At the DFT-PBEsol level, zinc-blende ZnS (+0.5% biaxial strain in the (111) plane) shows a mean atomic volume of 19 Å^3/atom. In the lab, unstrained ZnS (F-43m) shows a volume of 19.09 Å³/atom (diffraction).